Calculated properties

Calculations on AuZn3 (Pm-3m) with HISS yield a lowest optical phonon at the zone centre (negative if imaginary) of 86.40 cm⁻¹.

Calculations on CaAl2O4 (P6322) with MVS yield an electron effective mass of 0.48 m_e.

With HSE, we obtain for Fe2CrCSn (P4/mmm) a magnetic moment of 1.90 μB/atom.

With GGA-PBEsol, we obtain for Ru2RhNiAl4 (Pmm2) a volume of 12.8 Å³/atom.

Calculations on HgTe (F-43m) (-1% uniaxial deformation along [111]) with r²SCAN yield an energy relative to the unstrained cell of 0.522 meV/atom and a uniaxial stress, positive in tension of -0.489 GPa.

Calculations on Ca3SSe2 (P-3m1) with optPBE-vdW yield a bulk modulus of 52 GPa.

Calculations on GaAlB2N4 (Pm) (+1.5% biaxial strain in the (010) plane) with PET-OMat-S (machine-learned potential) yield an energy relative to the unstrained cell of 7.249 meV/atom and a mean in-plane stress, positive in tension of 9.003 GPa.

With HSE, we obtain for Ga2AlAs3 (P3m1) (+2.4% biaxial strain in the (0001) plane) a strain normal to the (0001) plane of -0.870 %.

With PET-OMAD-S (machine-learned potential), we obtain for SrYAl4 (F-43m) (+1% isotropic strain within the (110) plane) (remark: without LO-TO splitting) a highest zone-center phonon of 330 cm-1.

Calculations on SiO2 (Cc) with r²SCAN yield a theoretical smallest direct gap of 6.340 eV. Experiment gives SiO2 (P42/mnm) an optical gap of 8.75 eV (single crystal, 290 K, optical absorption threshold).

With r²SCAN, we obtain for ordered Ti0.75Hf0.25Zn (P4/mmm) a formation energy of -0.23 eV/atom.

With PET-OMAD-S (machine-learned potential), we obtain for MgIn2Te4 (I4/m) a formation energy of -0.37 eV/atom.

With SevenNet-0 (machine-learned potential), we obtain for Rb2CsNbSe4 (I-42m) (remark: doubtful: it relaxed to a cell whose proportions differ from the given one's by over 8%) a bulk modulus of 12 GPa.

With r²SCAN, we obtain for Lu2O2Te (P-3m1) (+1% isotropic strain within the (10-10) plane) a volume of 18.1 Å³/atom.

Calculations on Mg3Se2Te (Imm2) with GGA-PBEsol yield a transverse speed of sound in a polycrystal of 1.986 km/s and an elastic Debye temperature of 218.1 K.

With PBEsol+DMFT, we obtain for CsRb3Cu2O4 (Amm2) a largest lasting moment of a d shell in the paramagnet of 0.850 μB and a largest instantaneous moment of a d shell of 0.988 μB.